Relaxed structures from a DFT study of Ca on Ti's site in BaTiO3 (R3m)

They can include metastable forms and reference structures, such as a clean host or a free molecule. Learned potentials proposed many of the starting structures, and made any amorphous part.

A periodic cell (Ba12CaO36Ti11, charge -2), relaxed in r2SCAN with forces of up to 0.18 eV/Å left:
60
Lattice="-5.6797 6.5584 -4.6628 2.8399 8.198 4.6628 5.6797 6.5584 -4.6628" pbc="T T T"
Ba 0.002 13.123 -9.298
O 1.58 12.202 -7.051
Ba 0.001 9.856 -6.97
O -2.854 9.786 -6.929
O 2.863 9.785 -6.927
O 1.456 17.259 -6.941
Ca -0.001 13.11 -5.787
Ba -2.835 11.473 -4.657
O -2.816 6.532 -4.616
Ba 0.005 6.545 -4.639
O 2.822 6.525 -4.613
O -1.412 8.992 -4.556
O 1.426 8.988 -4.566
O 4.262 9.064 -4.62
Ba 2.843 11.489 -4.636
O 4.258 13.984 -4.57
O 2.855 16.426 -4.559
O 0.01 11.319 -4.464
O 1.541 14.031 -4.474
Ti 0.006 9.771 -3.499
Ti 5.673 9.812 -3.53
Ti 2.887 14.787 -3.526
O 4.108 5.637 -2.391
O 5.678 8.383 -2.389
Ba 0.008 3.289 -2.327
O -1.375 5.75 -2.265
O 1.378 5.754 -2.266
Ba -2.835 8.186 -2.312
Ba 2.847 8.196 -2.299
O 4.239 10.703 -2.287
Ba 0.01 13.112 -2.311
Ba 5.673 13.116 -2.316
O 0.007 8.177 -2.226
O -1.456 10.645 -2.235
O 1.454 10.635 -2.235
O -2.85 13.103 -2.207
O 2.856 13.122 -2.236
O -1.413 15.594 -2.205
O 1.417 15.627 -2.227
O 4.285 15.613 -2.233
Ti -0.001 6.505 -1.199
Ti -2.842 11.472 -1.218
Ti 2.845 11.516 -1.183
Ti -0.001 16.394 -1.222
Ti 5.676 16.412 -1.201
O -0.001 4.984 0.041
Ba 0.009 9.847 0.005
Ba 5.668 9.845 0.011
O -1.381 12.294 0.038
O 1.447 12.284 0.035
O 4.239 12.261 0.047
O 7.064 12.275 0.044
O 1.415 2.516 0.052
O 1.419 7.402 0.102
O 2.826 9.826 0.106
O 4.138 7.446 0.205
Ti 2.788 8.219 1.14
Ti -0.031 13.132 1.111
Ti 5.71 13.131 1.114
O 1.394 9.027 2.451

A periodic cell (Ba12CaO36Ti11), relaxed in r2SCAN with forces of up to 0.30 eV/Å left:
60
Lattice="-5.6797 6.5584 -4.6628 2.8399 8.198 4.6628 5.6797 6.5584 -4.6628" pbc="T T T"
O 1.631 12.071 -6.987
Ca 0.113 13.13 -5.933
Ti 2.751 8.271 -5.802
Ba -5.668 6.552 -4.659
O 2.814 6.523 -4.619
Ba 0.01 6.558 -4.641
O 4.272 9.03 -4.63
O 1.436 9.085 -4.649
O -1.331 9.16 -4.596
Ba 2.859 11.495 -4.618
Ba 0.016 16.372 -4.641
O 2.883 16.417 -4.557
O 1.407 18.813 -4.649
O -2.774 6.559 -4.535
O 1.588 14.005 -4.488
O -1.416 13.768 -4.444
O -0.864 12.384 -4.197
Ti 5.629 9.783 -3.531
Ti 2.9 14.8 -3.546
Ti -0.055 9.693 -3.274
O 4.141 5.621 -2.429
O 5.67 8.392 -2.387
O 1.374 10.671 -2.399
O -1.35 5.745 -2.271
O 1.378 5.743 -2.295
Ba -2.854 8.191 -2.318
O 0.03 8.186 -2.29
Ba 2.859 8.173 -2.289
O -4.206 10.691 -2.279
O 4.239 10.677 -2.326
Ba 5.675 13.119 -2.299
O -0.021 17.971 -2.297
Ba 2.821 18.024 -2.342
O -1.401 10.57 -2.225
O -2.823 13.08 -2.219
O 2.9 13.094 -2.234
O -1.369 15.564 -2.213
O 1.449 15.626 -2.214
O 4.321 15.6 -2.244
Ba 0.112 13.2 -2.127
Ti -0.029 6.441 -1.157
Ti -2.872 11.489 -1.221
Ti 2.912 11.544 -1.169
Ti -0.017 16.407 -1.234
O 1.407 2.469 0.04
Ba 2.663 4.83 -0.042
O -0.059 4.965 0.015
O 2.926 9.655 0.05
O 1.504 12.205 0.034
O 4.244 12.21 0.006
O -1.345 12.293 0.049
O -1.377 7.423 0.053
O 1.439 7.357 0.083
Ba 0.024 9.846 0.059
Ti -0.003 13.104 1.13
Ti 5.715 13.149 1.131
Ti 2.705 8.177 1.224
Ba 2.854 11.434 2.31
O 1.474 8.957 2.392
O 0.092 11.379 2.379

A periodic cell (Ba12CaO36Ti11), relaxed in r2SCAN with forces of up to 0.28 eV/Å left:
60
Lattice="-5.6797 6.5584 -4.6628 2.8399 8.198 4.6628 5.6797 6.5584 -4.6628" pbc="T T T"
O 1.534 12.195 -7.068
Ba 0.004 9.817 -6.949
O 2.871 9.797 -6.937
O 1.45 17.241 -6.885
Ti -2.922 8.262 -5.851
Ca -0.075 13.098 -5.802
O -4.21 9.04 -4.657
Ba 2.786 11.491 -4.655
O -2.801 6.513 -4.618
Ba -0.018 6.57 -4.633
O -1.402 8.965 -4.559
O 1.43 8.979 -4.588
O 4.271 9.084 -4.639
O 4.273 13.935 -4.619
O 1.503 18.851 -4.561
O -0.021 11.294 -4.502
Ba -2.864 11.438 -4.488
O 1.533 13.997 -4.517
O 2.86 16.398 -4.548
Ti -0.031 9.76 -3.518
Ti 5.576 9.847 -3.485
Ti 2.744 14.834 -3.443
O 5.671 8.34 -2.449
Ba 5.675 13.127 -2.352
Ba -0.003 3.303 -2.309
O -1.255 5.744 -2.285
Ba -2.889 8.18 -2.305
Ba 2.815 8.319 -2.309
O 1.451 10.672 -2.258
O 4.285 10.707 -2.341
Ba -0.033 13.133 -2.32
O 1.476 15.558 -2.253
O 4.302 15.607 -2.259
O 0.049 17.928 -2.324
O 2.074 5.756 -2.191
O 3.587 5.776 -2.166
O 0.08 8.124 -2.243
O -1.437 10.598 -2.226
O -2.849 13.071 -2.202
O 2.879 13.109 -2.246
O -1.415 15.591 -2.212
Ti -2.823 11.452 -1.205
Ti 2.734 11.536 -1.194
Ti 5.669 16.425 -1.229
Ti -0.147 6.639 -1.018
Ba 0.017 0.041 -0.028
O 0.08 4.976 -0.015
Ba 5.645 9.796 0.004
Ba -0.006 9.866 0.022
O -1.352 12.278 0.032
O 1.478 12.281 0.014
O 4.263 12.271 0.045
O 5.718 14.67 -0.012
O 1.395 7.421 0.105
O 2.838 9.848 0.074
O 4.132 7.467 0.21
Ti 5.696 13.027 0.885
Ti 2.781 8.253 1.124
Ti -0.059 13.146 1.103
O 1.417 9.058 2.43

A periodic cell (Ba26CaO78Ti25), relaxed in r2SCAN with forces of up to 0.11 eV/Å left:
130
Lattice="-2.8399 11.4772 -4.6628 -8.5196 -1.6396 -9.3255 -5.6797 6.5584 9.3255" pbc="T T T"
O -9.873 8.902 -11.764
O -9.905 4.119 -11.584
Ca -11.44 9.83 -10.483
Ba -8.562 8.205 -9.36
O -8.502 3.332 -9.294
O -7.097 10.674 -9.252
O -9.962 5.724 -9.239
O -11.412 8.038 -9.164
O -9.841 10.719 -9.173
O -12.921 10.735 -9.12
Ti -8.515 1.6 -8.249
Ti -11.369 6.478 -8.224
Ti -8.517 11.526 -8.219
O -8.557 0.172 -7.081
Ba -5.685 9.865 -7.074
Ba -8.531 4.9 -6.997
Ba -11.381 9.854 -6.985
O -9.985 2.531 -6.919
O -7.066 2.505 -6.934
O -11.376 4.908 -6.878
O -5.669 4.907 -6.921
O -9.908 7.373 -6.904
O -7.097 7.375 -6.94
O -8.503 9.792 -6.897
O -12.774 12.321 -6.891
O -9.933 12.309 -6.892
Ti -11.363 3.296 -5.892
Ti -5.69 3.269 -5.921
Ti -8.6 8.226 -5.894
Ti -11.403 13.15 -5.888
Ba -8.53 1.647 -4.664
Ba -5.675 6.51 -4.668
Ba -11.36 6.554 -4.654
O -5.655 11.404 -4.688
Ba -8.535 11.517 -4.663
O -15.566 13.909 -4.651
O -5.67 1.645 -4.595
O -9.914 4.114 -4.571
O -7.114 4.107 -4.593
O -4.228 4.117 -4.585
O -8.5 6.525 -4.583
O -12.728 9.031 -4.558
O -9.928 9.003 -4.602
O -7.116 8.994 -4.609
O -4.187 9.024 -4.565
O -11.321 11.419 -4.563
Ba -14.185 11.479 -4.649
O -12.72 13.911 -4.615
O -9.898 13.942 -4.559
Ti -5.675 9.77 -3.797
Ti -8.506 4.926 -3.581
Ti -2.841 4.906 -3.577
Ti -11.356 9.83 -3.564
Ti -14.258 14.757 -3.574
O -4.225 0.848 -2.252
O -8.509 3.249 -2.262
Ba -11.349 3.297 -2.33
Ba -5.686 3.276 -2.332
O -2.844 3.26 -2.267
O -9.934 5.772 -2.261
O -5.659 8.087 -2.294
Ba -2.806 8.132 -2.324
Ba -14.183 8.207 -2.326
O -11.314 8.182 -2.258
Ba -8.498 8.188 -2.313
O -14.167 13.066 -2.265
Ba -11.381 13.131 -2.342
Ba -5.706 13.256 -2.34
O -12.742 15.592 -2.258
O -7.078 5.721 -2.248
O -4.264 5.716 -2.241
O -12.747 5.763 -2.243
O -9.744 10.646 -2.249
O -12.737 10.663 -2.249
O -6.5 10.672 -2.199
O -4.989 10.703 -2.161
O -8.468 13.058 -2.219
Ti -2.824 1.662 -1.268
Ti -11.34 6.562 -1.251
Ti -5.66 6.553 -1.266
Ti -14.186 11.43 -1.229
Ti -8.659 11.616 -1.022
Ba -14.161 4.955 -0.059
O -1.413 2.504 0.017
O -11.326 4.896 0.034
Ba -8.521 4.906 -0.007
Ba -2.834 4.905 -0.006
O -12.779 7.422 0.033
Ba -11.368 9.836 0.002
Ba -8.542 14.811 0.009
O -4.273 2.467 0.093
O -5.686 4.867 0.094
O -4.264 7.323 0.095
O -9.919 7.399 0.084
O -7.135 7.387 0.09
O -8.483 9.825 0.081
O -12.746 12.332 0.092
O -9.95 12.3 0.054
O -7.14 12.306 0.11
O -11.367 14.729 0.083
O -5.721 14.765 0.095
Ba -5.708 9.769 0.181
Ti -5.691 3.294 1.084
Ti -8.534 8.186 1.089
Ti -5.732 13.157 1.124
Ti -11.486 13.187 1.177
Ba -11.388 6.541 2.322
Ba -5.697 6.542 2.338
O -7.122 4.105 2.428
O -4.25 4.139 2.431
O -8.532 6.539 2.4
O -9.962 9.031 2.4
Ba -8.534 11.477 2.381
O -7.143 13.941 2.421
O -9.926 13.959 2.415
O -8.523 16.379 2.416
O -7.093 9.02 2.452
O -4.304 9.012 2.468
O -5.71 11.441 2.472
Ti -8.552 4.927 3.4
Ti -8.503 14.76 3.404
Ti -5.691 9.827 3.453
O -7.066 5.77 4.742
Ba -8.528 8.197 4.653
O -4.284 5.775 4.76
O -5.68 8.191 4.771
O -7.114 10.662 4.773
O -8.52 13.086 4.755
Ti -5.682 6.577 5.74
O -7.109 7.407 7.06

A periodic cell (Ba12CaO36Ti11, charge -2), relaxed in r2SCAN with forces of up to 0.21 eV/Å left:
60
Lattice="-5.6797 6.5584 -4.6628 2.8399 8.198 4.6628 5.6797 6.5584 -4.6628" pbc="T T T"
Ba 0.005 13.112 -9.259
O 1.544 12.227 -7.108
Ba 0.019 9.833 -6.919
Ti 2.878 8.147 -5.752
Ca 0.008 13.122 -5.779
Ti -2.818 8.193 -5.691
O 2.817 6.579 -4.669
O -4.232 9.035 -4.671
O 4.212 9.042 -4.681
Ba 0.016 6.559 -4.592
O -1.466 8.974 -4.629
O 1.408 8.999 -4.586
Ba -2.821 11.481 -4.595
Ba 2.857 11.491 -4.607
Ba 0.017 16.388 -4.597
O 2.845 16.464 -4.628
O -0.025 11.306 -4.497
O 1.575 14.048 -4.515
Ti -2.785 4.896 -3.386
Ti 2.833 4.866 -3.4
Ti 0.069 9.834 -3.42
Ti 5.692 9.896 -3.409
Ti 2.83 14.736 -3.362
O 4.131 5.659 -2.424
O 5.664 8.352 -2.444
O -2.829 3.297 -2.344
Ba 0.01 3.287 -2.257
O -1.425 5.714 -2.349
O 1.414 5.713 -2.324
O -0.014 8.147 -2.272
Ba -2.82 8.202 -2.251
Ba 2.862 8.188 -2.277
O -1.457 10.635 -2.262
O 1.405 10.609 -2.289
O 4.247 10.689 -2.333
Ba 0.014 13.109 -2.273
Ba 5.688 13.126 -2.264
O 2.858 13.152 -2.289
O 1.45 15.603 -2.282
O 4.273 15.626 -2.286
Ti 0.026 6.601 -1.06
Ti -2.789 11.459 -1.055
Ti 2.857 11.46 -1.044
O -0.011 4.941 -0.011
O -1.377 7.376 0.038
O 1.373 7.368 0.015
O 2.812 9.886 0.027
O -1.436 12.289 -0.033
O 1.442 12.289 -0.034
O 4.221 12.266 -0.011
O 7.075 12.271 0.003
O 0.006 14.776 -0.034
O 4.105 7.475 0.143
Ba 0.001 9.836 0.073
Ti 2.893 8.19 1.297
O 1.396 4.124 2.313
O 5.663 11.46 2.32
O 2.805 6.603 2.372
O 1.379 9.047 2.39
O 4.213 9.028 2.377

A periodic cell (Ba26CaO78Ti25, charge -2), relaxed in r2SCAN:
130
Lattice="-2.8399 11.4772 -4.6628 -8.5196 -1.6396 -9.3255 -5.6797 6.5584 9.3255" pbc="T T T"
Ba -11.333 9.834 -13.796
O -9.746 8.923 -11.542
O -9.906 4.112 -11.403
Ca -11.342 9.833 -10.296
Ba -8.498 8.189 -9.151
O -8.488 3.316 -9.1
O -9.938 5.722 -9.058
O -7.058 10.681 -9.059
O -14.213 13.121 -9.054
O -11.352 8.052 -8.951
O -12.897 10.726 -8.962
O -9.792 10.736 -8.967
Ti -8.49 1.6 -8.064
Ti -11.325 6.498 -8.023
Ti -8.457 11.512 -8.027
O -8.498 0.197 -6.878
Ba -8.493 4.915 -6.818
Ba -11.33 9.836 -6.801
Ba -5.657 9.835 -6.816
O -9.961 2.51 -6.741
O -7.035 2.513 -6.747
O -11.358 4.886 -6.694
O -5.65 4.906 -6.726
O -12.807 7.375 -6.696
O -9.892 7.361 -6.703
O -7.097 7.38 -6.742
O -8.477 9.811 -6.72
O -12.752 12.321 -6.717
O -9.922 12.327 -6.706
Ti -11.34 3.256 -5.72
Ti -5.658 3.271 -5.73
Ti -8.464 8.211 -5.716
Ti -11.374 13.132 -5.713
Ba -8.496 1.639 -4.48
Ba -11.33 6.556 -4.481
Ba -5.666 6.554 -4.486
Ba -14.176 11.48 -4.472
Ba -8.503 11.473 -4.486
O -5.633 1.653 -4.403
O -9.895 4.096 -4.387
O -7.098 4.102 -4.398
O -4.214 4.125 -4.398
O -8.495 6.51 -4.389
O -12.743 9.026 -4.396
O -9.954 9.025 -4.399
O -7.119 8.979 -4.427
O -4.276 8.997 -4.447
O -11.333 11.434 -4.4
O -5.688 11.453 -4.448
O -15.568 13.922 -4.447
O -12.708 13.917 -4.429
O -9.881 13.952 -4.383
Ti -8.497 4.912 -3.394
Ti -2.818 4.915 -3.397
Ti -11.338 9.832 -3.392
Ti -5.629 9.852 -3.404
Ti -14.213 14.755 -3.39
Ba -14.173 8.2 -2.153
Ba -8.499 8.191 -2.163
O -4.416 10.551 -2.215
Ba -11.348 13.113 -2.162
Ba -5.654 13.107 -2.158
O -4.204 0.852 -2.058
Ba -11.34 3.283 -2.143
O -8.495 3.255 -2.074
Ba -5.662 3.279 -2.146
O -2.828 3.262 -2.076
O -12.738 5.749 -2.06
O -7.06 5.726 -2.053
O -4.259 5.746 -2.061
O -9.931 5.752 -2.078
O -5.688 8.129 -2.077
O -11.323 8.166 -2.078
Ba -2.812 8.198 -2.15
O -12.774 10.649 -2.074
O -9.918 10.669 -2.06
O -7.154 10.661 -2.08
O -14.148 13.06 -2.086
O -8.502 13.092 -2.061
O -12.687 15.59 -2.079
Ti -2.8 1.645 -1.06
Ti -11.34 6.546 -1.066
Ti -5.649 6.554 -1.066
Ti -14.177 11.437 -1.053
Ti -8.502 11.479 -1.071
O -1.391 2.493 0.214
O -11.304 4.897 0.213
Ba -8.499 4.907 0.177
Ba -2.811 4.909 0.176
O -12.757 7.409 0.213
Ba -11.343 9.836 0.172
Ba -5.664 9.827 0.174
Ba -8.516 14.761 0.178
O -4.251 2.471 0.283
O -5.661 4.883 0.274
O -4.238 7.347 0.273
O -9.896 7.387 0.274
O -7.106 7.39 0.272
O -8.501 9.806 0.27
O -12.734 12.322 0.261
O -9.955 12.306 0.264
O -7.107 12.311 0.266
O -11.341 14.735 0.266
Ti -5.659 3.277 1.267
Ti -8.5 8.192 1.264
Ti -11.341 13.112 1.264
Ti -5.719 13.14 1.294
Ba -11.343 6.549 2.507
Ba -5.663 6.551 2.514
Ba -8.513 11.474 2.513
O -7.083 4.118 2.61
O -4.219 4.103 2.607
O -8.497 6.539 2.597
O -9.937 9.029 2.596
O -7.066 9.028 2.602
O -5.69 11.451 2.623
O -9.899 13.944 2.582
O -7.125 13.944 2.607
O -8.504 16.378 2.606
Ti -8.505 4.921 3.596
Ti -5.661 9.837 3.597
Ti -8.516 14.761 3.604
Ba -8.493 8.203 4.84
O -7.047 5.757 4.938
O -4.269 5.76 4.944
O -5.67 8.178 4.945
O -7.109 10.669 4.94
O -8.507 13.099 4.937
Ti -5.658 6.56 5.927
O -7.094 7.392 7.269

A periodic cell (Ba12CaO36Ti11), relaxed in HSE06 with forces of up to 0.15 eV/Å left:
60
Lattice="-5.6797 6.5584 -4.6628 2.8399 8.198 4.6628 5.6797 6.5584 -4.6628" pbc="T T T"
O 1.548 12.188 -7.059
O 2.87 9.779 -6.923
O 1.468 17.251 -6.863
Ti -2.941 8.27 -5.875
Ca -0.065 13.106 -5.794
O -4.215 9.039 -4.654
Ba 2.794 11.469 -4.661
O -2.801 6.493 -4.607
Ba -0.036 6.569 -4.644
O 1.411 8.98 -4.573
O 4.277 9.089 -4.629
O 4.264 13.933 -4.615
O -1.393 8.958 -4.544
O -0.027 11.29 -4.498
Ba -2.885 11.422 -4.486
O 1.529 13.999 -4.503
O 2.855 16.381 -4.525
O 1.509 18.858 -4.539
Ti -0.029 9.749 -3.562
Ti 5.553 9.825 -3.501
Ti 2.716 14.855 -3.461
O 5.672 8.352 -2.446
Ba 5.669 13.116 -2.367
Ba -0.018 3.307 -2.307
O -1.229 5.754 -2.261
Ba -2.894 8.195 -2.334
Ba 2.8 8.32 -2.33
O 4.281 10.704 -2.338
Ba -0.041 13.127 -2.317
O 0.055 17.908 -2.302
Ba 2.855 17.986 -2.308
O 2.122 5.755 -2.19
O 3.584 5.775 -2.163
O 0.082 8.125 -2.215
O -1.451 10.606 -2.211
O 1.469 10.683 -2.242
O -2.843 13.056 -2.185
O 2.874 13.099 -2.234
O -1.402 15.593 -2.202
O 1.472 15.555 -2.245
O 4.312 15.604 -2.249
Ti 5.675 16.413 -1.28
Ti -2.828 11.461 -1.236
Ti 2.728 11.559 -1.218
Ti -0.181 6.651 -1.01
O 0.083 4.984 0.004
Ba 5.636 9.821 -0.016
Ba -0.009 9.876 0.002
O -1.334 12.278 0.044
O 1.487 12.277 0.026
O 5.729 14.667 -0.019
O 1.4 7.428 0.121
O 2.842 9.831 0.087
O 4.286 12.278 0.061
O 4.138 7.47 0.223
Ti 5.709 13.061 0.868
Ti 2.778 8.256 1.083
Ti -0.081 13.153 1.084
O 1.416 9.061 2.437
Ba 2.87 8.25 4.602

A periodic cell (Ba12CaO36Ti11, charge -2), relaxed in HSE06 with forces of up to 0.12 eV/Å left:
60
Lattice="-5.6797 6.5584 -4.6628 2.8399 8.198 4.6628 5.6797 6.5584 -4.6628" pbc="T T T"
Ba 0.001 13.12 -9.314
Ba -0.006 9.851 -7.001
O 1.592 12.192 -7.037
O -2.856 9.771 -6.908
O 2.859 9.764 -6.909
O 1.472 17.267 -6.919
Ca 0.001 13.111 -5.8
O -2.816 6.527 -4.603
O 2.821 6.518 -4.602
O 4.27 9.068 -4.607
Ba 2.859 11.474 -4.65
O -1.398 8.998 -4.532
O 1.415 8.991 -4.547
O 0.011 11.316 -4.452
O 1.543 14.027 -4.46
O 4.245 13.99 -4.547
O 2.857 16.414 -4.541
Ti 5.669 9.786 -3.567
Ti 2.888 14.798 -3.568
Ti 0.011 9.764 -3.544
O 4.095 5.63 -2.377
O 5.676 8.399 -2.38
Ba -2.836 8.19 -2.337
Ba 2.839 8.207 -2.327
O 4.22 10.717 -2.256
Ba 0.008 13.109 -2.31
Ba 5.672 13.105 -2.334
O -1.36 5.762 -2.238
O 1.365 5.763 -2.242
O 0.005 8.173 -2.204
O -1.463 10.651 -2.218
O 1.465 10.652 -2.208
O -2.844 13.092 -2.189
O 2.848 13.108 -2.215
O -1.399 15.595 -2.184
O 1.407 15.627 -2.208
O 4.289 15.612 -2.214
Ti -2.841 11.473 -1.263
Ti 0.002 16.398 -1.264
Ti 5.679 16.407 -1.251
Ti 0.002 6.502 -1.232
Ti 2.844 11.525 -1.215
Ba 2.825 4.906 -0.01
Ba 0.013 9.851 -0.017
Ba 5.665 9.867 -0.012
Ba 2.843 14.735 0.01
O 1.404 2.521 0.066
O -0.004 4.978 0.062
O 1.434 7.409 0.125
O 2.827 9.808 0.128
O -1.372 12.298 0.053
O 1.437 12.29 0.064
O 4.247 12.27 0.075
O 7.059 12.281 0.056
O 4.14 7.443 0.214
Ti 2.793 8.218 1.103
Ti -0.052 13.148 1.077
Ti 5.737 13.146 1.076
Ba 2.846 11.488 2.311
O 1.392 9.023 2.469

A periodic cell (Ba12CaO36Ti11, charge -1, net moment 1 μB), relaxed in HSE06 with forces of up to 0.19 eV/Å left:
60
Lattice="-5.6797 6.5584 -4.6628 2.8399 8.198 4.6628 5.6797 6.5584 -4.6628" pbc="T T T"
O 1.439 12.074 -7.219
Ba -0.016 9.808 -6.969
O -2.856 9.758 -6.908
O 2.896 9.763 -6.876
O 1.461 17.274 -6.936
Ca -0.011 13.101 -5.826
Ba 0.052 6.569 -4.669
O -2.763 6.549 -4.586
O 2.822 6.502 -4.601
O 4.276 9.051 -4.6
Ba 2.861 11.466 -4.635
O -1.396 9.027 -4.516
O 1.417 8.997 -4.534
O 1.554 13.999 -4.495
O 4.242 13.992 -4.547
O 2.836 16.413 -4.545
O 0.02 11.33 -4.444
Ti 5.67 9.772 -3.586
Ti 2.878 14.797 -3.579
Ti -2.683 5.03 -3.537
Ti 0.042 9.778 -3.536
O 4.051 5.629 -2.366
O 5.687 8.405 -2.38
Ba -2.822 8.241 -2.332
Ba 2.847 8.2 -2.324
O 4.209 10.715 -2.266
Ba 0.01 13.118 -2.325
Ba 5.661 13.122 -2.338
O -1.451 5.766 -2.242
O 1.316 5.763 -2.245
O -0.015 8.167 -2.196
O 1.458 10.642 -2.203
O -2.862 13.1 -2.182
O 2.839 13.096 -2.216
O -1.396 15.583 -2.19
O 1.401 15.612 -2.214
O 4.291 15.616 -2.221
O -1.459 10.71 -2.131
Ti -2.925 11.481 -1.268
Ti 0.007 16.394 -1.262
Ti 5.696 16.411 -1.26
Ti 0.045 6.539 -1.188
Ti 2.874 11.509 -1.237
Ba 0.009 0.017 -0.002
Ba 2.835 4.903 -0.011
O -0.027 4.978 0.049
Ba 0.018 9.848 0.005
Ba 5.65 9.847 -0.008
O 1.405 2.52 0.056
O 1.41 7.39 0.099
O 2.821 9.797 0.133
O 1.397 12.295 0.068
O 4.222 12.259 0.07
O 7.06 12.27 0.055
O 4.131 7.433 0.209
O -1.379 12.36 0.165
Ti 2.794 8.216 1.105
Ti 5.736 13.138 1.07
Ba 2.874 11.479 2.322
O 1.392 9.018 2.455

A periodic cell (Ba12CaO36Ti11), relaxed in DD-RSH-CAM with forces of up to 0.21 eV/Å left:
60
Lattice="-5.6797 6.5584 -4.6628 2.8399 8.198 4.6628 5.6797 6.5584 -4.6628" pbc="T T T"
O 1.553 12.185 -7.065
Ba 0.006 9.797 -6.966
O 2.864 9.77 -6.918
O 1.475 17.253 -6.864
Ti -2.935 8.268 -5.874
Ca -0.052 13.112 -5.786
O -4.214 9.04 -4.66
Ba 2.789 11.467 -4.659
O -2.805 6.487 -4.603
Ba -0.044 6.577 -4.645
O 1.406 8.983 -4.564
O 4.279 9.094 -4.628
O 4.256 13.938 -4.605
O 1.504 18.848 -4.554
O -1.388 8.966 -4.535
O -0.024 11.287 -4.489
Ba -2.881 11.426 -4.494
O 1.538 14.007 -4.488
O 2.852 16.382 -4.518
Ti -0.028 9.756 -3.559
Ti 5.556 9.827 -3.502
Ti 2.721 14.861 -3.454
O 5.672 8.357 -2.45
Ba 5.669 13.11 -2.377
Ba -0.023 3.306 -2.312
O -1.225 5.76 -2.253
Ba -2.894 8.198 -2.336
Ba 2.799 8.319 -2.329
O 4.283 10.702 -2.341
Ba -0.05 13.127 -2.315
O 0.05 17.894 -2.3
O 2.163 5.744 -2.206
O 3.615 5.752 -2.191
O 0.079 8.131 -2.218
O -1.455 10.608 -2.21
O 1.476 10.687 -2.234
O -2.847 13.053 -2.183
O 2.869 13.092 -2.224
O -1.398 15.595 -2.196
O 1.473 15.557 -2.241
O 4.313 15.611 -2.243
Ti 5.675 16.409 -1.275
Ti -2.829 11.462 -1.24
Ti 2.733 11.557 -1.216
Ti -0.186 6.663 -1.009
O 0.078 4.99 -0.002
Ba 5.631 9.817 -0.019
Ba -0.013 9.875 -0.004
O -1.339 12.278 0.048
O 1.488 12.276 0.024
O 5.725 14.657 -0.028
O 1.402 7.433 0.121
O 2.835 9.826 0.092
O 4.284 12.28 0.059
O 4.117 7.471 0.218
Ti 5.715 13.056 0.848
Ti 2.775 8.263 1.084
Ti -0.088 13.146 1.078
O 1.409 9.061 2.438
Ba 2.864 8.248 4.606

A periodic cell (Ba12CaO36Ti11, charge -2), relaxed in DD-RSH-CAM with forces of up to 0.18 eV/Å left:
60
Lattice="-5.6797 6.5584 -4.6628 2.8399 8.198 4.6628 5.6797 6.5584 -4.6628" pbc="T T T"
O 1.605 12.187 -7.056
Ba 0.002 9.847 -6.996
O -2.854 9.763 -6.903
O 2.858 9.757 -6.901
O 1.476 17.271 -6.913
Ca 0.002 13.113 -5.803
O -2.819 6.52 -4.601
O 2.822 6.511 -4.601
O 4.272 9.071 -4.605
Ba 2.855 11.476 -4.65
O -1.394 8.995 -4.529
O 1.414 8.985 -4.541
O 0.01 11.308 -4.451
O 1.55 14.036 -4.46
O 4.242 13.998 -4.546
O 2.857 16.411 -4.54
Ti 5.667 9.79 -3.572
Ti 2.889 14.801 -3.566
Ti 0.013 9.762 -3.544
O 4.082 5.62 -2.395
O 5.675 8.414 -2.398
Ba -2.835 8.194 -2.345
Ba 2.839 8.212 -2.323
O 4.213 10.721 -2.251
Ba 0.013 13.104 -2.314
Ba 5.672 13.103 -2.337
O -1.357 5.769 -2.233
O 1.361 5.766 -2.237
O 0.005 8.169 -2.202
O -1.468 10.654 -2.211
O 1.469 10.653 -2.203
O -2.844 13.086 -2.186
O 2.849 13.103 -2.211
O -1.391 15.599 -2.181
O 1.4 15.63 -2.206
O 4.292 15.61 -2.212
Ti -2.841 11.476 -1.265
Ti 0.002 16.395 -1.262
Ti 5.68 16.404 -1.255
Ti 0.004 6.502 -1.232
Ti 2.841 11.53 -1.215
Ba 0.002 0.006 -0.001
Ba 2.826 4.907 -0.009
Ba 0.022 9.857 -0.017
Ba 5.66 9.864 -0.02
Ba 2.841 14.729 0.008
O 1.397 2.527 0.065
O -0.005 4.979 0.062
O 1.436 7.411 0.129
O 2.828 9.805 0.135
O -1.368 12.302 0.055
O 1.437 12.291 0.067
O 4.247 12.266 0.074
O 7.055 12.28 0.059
O 4.134 7.446 0.218
Ti 2.792 8.22 1.106
Ti -0.049 13.146 1.071
Ti 5.733 13.143 1.069
Ba 2.841 11.49 2.307
O 1.387 9.024 2.472

A periodic cell (Ba12CaO36Ti11, charge -1, net moment 1 μB), relaxed in DD-RSH-CAM with forces of up to 0.16 eV/Å left:
60
Lattice="-5.6797 6.5584 -4.6628 2.8399 8.198 4.6628 5.6797 6.5584 -4.6628" pbc="T T T"
O 1.485 12.088 -7.202
Ba -0.007 9.814 -6.963
O 1.442 17.27 -6.951
O -2.85 9.75 -6.907
O 2.881 9.754 -6.874
Ca 0.012 13.096 -5.813
Ba 0.049 6.562 -4.666
Ba -2.832 11.445 -4.68
O 2.825 6.491 -4.6
O -2.777 6.553 -4.585
O 4.276 9.049 -4.609
Ba 2.865 11.476 -4.629
O 1.395 18.831 -4.608
O -1.388 9.025 -4.515
O 1.414 8.992 -4.532
O 1.549 14.014 -4.472
O 4.231 13.999 -4.547
O 2.824 16.411 -4.547
O 0.02 11.32 -4.442
Ti 5.67 9.772 -3.58
Ti 2.877 14.812 -3.576
Ti -2.686 5.065 -3.489
Ti 0.052 9.775 -3.535
O 4.062 5.622 -2.375
O 5.68 8.404 -2.393
O -1.43 5.766 -2.264
Ba -2.814 8.244 -2.326
Ba 2.856 8.212 -2.331
O 4.197 10.717 -2.258
Ba 0.023 13.121 -2.327
Ba 5.641 13.122 -2.337
O 1.325 5.773 -2.235
O -0.012 8.173 -2.198
O 1.451 10.635 -2.203
O -2.883 13.097 -2.194
O 2.832 13.09 -2.207
O -1.39 15.58 -2.184
O 1.404 15.621 -2.207
O 4.288 15.619 -2.218
O -1.478 10.717 -2.125
Ti -2.946 11.479 -1.285
Ti 0.009 16.386 -1.262
Ti 5.7 16.414 -1.261
Ti 0.068 6.543 -1.172
Ti 2.857 11.523 -1.226
Ba 0.01 0.03 -0.005
O -0.031 4.987 0.035
Ba 0.024 9.843 0.01
Ba 5.643 9.849 -0.009
O 1.396 2.526 0.056
O 1.406 7.386 0.091
O 2.816 9.781 0.142
O -1.374 12.31 0.078
O 1.388 12.292 0.065
O 4.226 12.253 0.069
O 4.121 7.429 0.207
Ti 2.797 8.208 1.11
Ti 5.746 13.138 1.073
Ba 2.87 11.478 2.319
O 1.386 9.015 2.453
